Simulation summary

1. rock-salt barium selenide (Fm-3m, no. 225): PET-OMat-S (machine-learned potential) mean lattice thermal conductivity at 300 K 6.590 W/(m K), mean lattice thermal conductivity at 300 K with a single isotope of each element 6.723 W/(m K)
2. tetragonal platinum monosulfide: PBEsol volume 18.3 Å³/atom; vs experiment: volume = 18.36 Å³/atom (diffraction)
3. L12 ZrIr3 (Pm-3m): PBEsol volume 15.2 Å³/atom; vs experiment: volume = 15.29 Å³/atom (diffraction)
4. ordered Cd0.5Zn0.5Se (P-4m2, no. 115): PBEsol bulk modulus 59 GPa
5. thallium bismuth selenide (TlBiSe2) (R-3m, no. 166): LDA volume 27.6 Å³/atom
6. LuNi2B2C (I4/mmm): r2SCAN volume 10.4 Å³/atom
7. dicalcium nitride (Ca2N) (R-3m, no. 166): PET-OMAD-S (machine-learned potential) (remark: without LO-TO splitting) top optical phonon 405 cm-1
8. Ca3NSb (Pm-3m), -0.8% uniaxial strain along [001]: PBEsol on HSE06 bands with spin–orbit coupling electron mobility at 300 K (mean over directions) 195.6 cm²/(V s), electron mobility at 300 K (along the stress) 139.8 cm²/(V s), electron mobility at 300 K (across the stress, on average) 223.5 cm²/(V s), hole mobility at 300 K (mean over directions) 284.2 cm²/(V s), hole mobility at 300 K (along the stress) 341.3 cm²/(V s), hole mobility at 300 K (across the stress, on average) 255.6 cm²/(V s)
9. AgPt (P4/mmm): PBE (remark: doubtful: the cell and its end members may not have kept one structure) energy of mixing from Pt and Ag in the Fm-3m structure 50.66 meV/atom
10. TiTaCu2 (P-6m2): PBE energy of formation 0.19 eV/atom
11. GaAlP2 (P-4m2): PBEsol on HSE06 bands with spin–orbit coupling hole mobility at 300 K (in the basal plane) 135.2 cm²/(V s), hole mobility at 300 K (along c) 129.2 cm²/(V s), hole mobility at 300 K (in the strained plane, on average) 132.2 cm²/(V s), hole mobility at 300 K (normal to the strained plane) 135.2 cm²/(V s)
12. face-centered cubic elemental silver, -0.75% (001) biaxial strain: r2SCAN density of states within about 0.2 eV of the Fermi level 0.256 states/eV per atom, mean Fermi velocity 14.75 10⁵ m/s, Drude plasma energy (mean over directions) 9.365 eV, Drude plasma energy (in the basal plane) 9.365 eV, Drude plasma energy (along c) 9.366 eV, resistivity times mean free path, ρλ (mean over directions) 8.446 10⁻¹⁶ Ω m²; vs experiment: unstrained Ag (Fm-3m): plasma energy = 9.2 eV (Drude fit with constant interband permittivity), plasma energy = 8.81 eV, plasma energy = 9.01 eV (Drude fit by eye to infrared optical constants)